Calculations on scheelite-type LuAsO4 with r2SCAN yield a calculated density of 7.76 g/cc, a decomposition energy (negative if stable) of 8 meV atom⁻¹ and an E_coh of 5.67 eV atom⁻¹. With r2SCAN, we obtain for AcAsOSe2 (P21/m) a calculated density of 6.30 g/cc, a decomposition energy (negative if stable) of 22 meV atom⁻¹ and an E_coh of 4.60 eV atom⁻¹. With PBE, we obtain for potassium calcium osmium oxide (K2CaOsO6) (Fm-3m) a magnetic moment of 0.0 μB per atom. Calculations on Sr2SeIBr (P21/m) with PBE yield a V/N of 41 Å3/atom. With r2SCAN+rVV10 with independent particles and HSE06's gap, where absorption reaches 1 per μm, we obtain for MgIn2Te4 (I-4) (gap: HSE06, wavelength: 589, thickness: 500) an E(α = 1 μm⁻¹) of 2.06 eV. Calculations on neodymium copper selenide (NdCuSe2) (P2_1/c) with HSE06 (remark: 4f levels left out) yield a calculated energy gap of 1.6 eV. Calculations on Zr6CoSn2 (P-62m) with r2SCAN yield a V/N of 21 Å3/atom. Calculations on yttrium cobalt boride (YCo3B) (Pm-3m) (no spin) with r2SCAN yield a formation energy per atom of -0.1 eV atom⁻¹. With HSE06, we obtain for scandium hafnium titanium nitride (ScHf2TiN5) (Cm) a calculated energy gap of 1.9 eV. Calculations on B2 CsCl with PBE yield a formation energy per atom of -2.0 eV atom⁻¹. Measurements on CsCl (Pm-3m) find a formation enthalpy of -443.04 kJ/mol (298 K). With r2SCAN+U, we obtain for MnHfTa2O6 (Imm2) a formation energy per atom of -2.9 eV atom⁻¹. Calculations on thallium barium telluride (Tl4BaTe3) (I4/mcm) with r2SCAN+rVV10 yield a V/N of 35 Å3/atom. Calculations on MnCo3C (Pm-3m) (double counting: fixed, kelvin: 600) with PBEsol+DMFT at 600 K with a fixed double counting, paramagnetic yield a band gap of the paramagnetic state from DMFT of 0.0 eV, a maximum persistent local moment μ_loc (one Cartesian component, paramagnetic DMFT) of 4.0 Bohr magnetons and a max. local √⟨m_z²⟩ (DMFT) of 4.06 Bohr magnetons. Calculations on lithium calcium arsenide (LiCaAs) (Pnma) with r2SCAN+rVV10 yield a calculated density of 2.82 g/cc, a decomposition energy (negative if stable) of 185 meV atom⁻¹ and an E_coh of 3.35 eV atom⁻¹. Calculations on calcium ruthenium hydride (Ca2RuH4) (I4/mmm) with r2SCANh yield a calculated min. direct gap of 0.72 eV, a calculated density of 3.48 g/cc and a decomposition energy (negative if stable) of 44 meV atom⁻¹. Calculations on FeAsO4 (I4_1md) with r2SCAN yield a maximum local magnetic moment of 3.83 Bohr magnetons, a μ_0M_s of 0.00 T and an energy of the lowest non-ferromagnetic order relative to the ferromagnetic state of -138.8 meV per magnetic atom. In the lab, FeAsO4 (P21/c) shows an ordered moment of 4.01 μB (for Fe, 4.2 K, time-of-flight neutron powder diffraction).